First-principles data

- BeCd4Se5 (I-4): r2SCAN C33 74.76 GPa, C44 27.89 GPa, ν (Hill average) 0.341, longitudinal sound speed in the polycrystalline material 3.914 km s⁻¹, S-wave velocity of the polycrystalline material 1.921 km s⁻¹, ΘD (elastic) 216.8 K
- Ti3AlC (Pm-3m), Mg substituting for Al, 1 in 8: PET-OMat-S (machine-learned potential) energy of substitution 1.1 eV
- Si5C (Cm), Sb substituting for Si (site 3 of 10), 1 in 30: HSE06 near-Fermi-level density of states (DOS, window half-width ≈ 0.4 eV) 0.093 states/eV per atom
- Al1 As3 In3 Sb1 (Pmm2), phosphorus substitutional on antimony (P(Sb)), substitution level 1/4: PET-OMAD-S (machine-learned potential) energy of substitution -0.5 eV
- Ag2Al (P-62m), neutral Ag-on-Al antisite (site 2 of 2), 27-atom cell, Al-rich: r2SCAN (remark: doubtful) E_f -0.1 eV
- Nb5 S4(101) slab (I4/m), slab thickness = 6.2 Å: r2SCAN work function Φ 3.7 eV
- C2 Nb1 Ta1 Ti2 (P3m1): HSEsol near-Fermi-level density of states (DOS, window half-width ≈ 0.4 eV) 0.512 states/eV per atom
- Ni3 Sn1 (P6₃/mmc): rev-vdW-DF2 near-Fermi-level density of states (DOS, window half-width ≈ 0.4 eV) 0.827 states/eV per atom
- Au2 Nb1 (P6/mmm): r2SCAN cell parameter a 4.660 Å, c-axis lattice parameter 2.745 Å; vs experiment: a = 4.63, c = 2.73 Å (diffraction)
- GaAlNAs (P2221): TM (remark: doubtful: it includes the strain energy of another functional's geometry) ΔEf -0.3 eV per atom
- Au3 Bi4 La3 (I4̄3d), selenium substitutional on bismuth (Se(Bi)), substitution level 1/16: PBEsol calculated widest band gap in the vicinity of the Fermi level 0.383 eV, calculated HOMO-LUMO gap 0.000 eV
- SrPd2Au4 (I4/mmm), (100) surface, 10.4 Å film: r2SCAN mean distance to the closest neighbouring atom 2.782 Å, distance between the top and bottom atomic planes of the slab 9.631 Å, smallest interatomic separation 2.677 Å
- Pd1 Sn2 Zr6 (P31m): PBEsol near-Fermi-level density of states (DOS, window half-width ≈ 0.4 eV) 0.976 states/eV per atom
- Cu1 La3(110) slab (P4/mmm), slab thickness = 10.3 Å: LDA work function Φ 3.0 eV
- S2 Se1 Zn3 (P6₃mc), neutral selenium-site vacancy (V(Se)), 48-atom host supercell: HSE06 calculated widest band gap in the vicinity of the Fermi level 1.998 eV, calculated HOMO-LUMO gap 1.998 eV
- As2 Ba2 Ca2 O1 (I4/mmm), tellurium substitutional on arsenic (Te(As)), substitution level 1/10: PBEsol energy of substitution -0.4 eV
- Pd2AgSn2 (P-3m1), (10-10) surface, 3.9 Å film: r2SCAN near-Fermi-level density of states (DOS, window half-width ≈ 0.2 eV) 0.488 states/eV per atom
- Be1 Ge1 N2(100) slab (Pna2₁), slab thickness = 12.9 Å: WC (remark: doubtful: it includes the strain energy of another functional's geometry) surface energy per unit area 2.4 J m⁻²
- Zr3S5Te (P31m), sheet, 1 layer: MGGAC electron affinity χ 5.3 eV
- O4 Ti1 V1 (I4̄m2): r2SCAN total magnetic moment per atom 0.2 Bohr magnetons per atom
- Se3 Te1 Ti1 Zr1 (Pm): rev-vdW-DF2 near-Fermi-level density of states (DOS, window half-width ≈ 0.4 eV) 0.343 states/eV per atom
- Nb2Ru6B (Fm-3m), W substituting for Nb, 1 in 8: r2SCAN energy of substitution 0.9 eV
- In1 N1 Ti2 (P6₃/mmc), hafnium substitutional on indium (Hf(In)), with 12.5% hafnium: HSE12s near-Fermi-level density of states (DOS, window half-width ≈ 0.4 eV) 0.451 states/eV per atom
- Pb1 S2(001) slab (Pnnm), slab thickness = 10.9 Å: HISS ionization energy 4.8 eV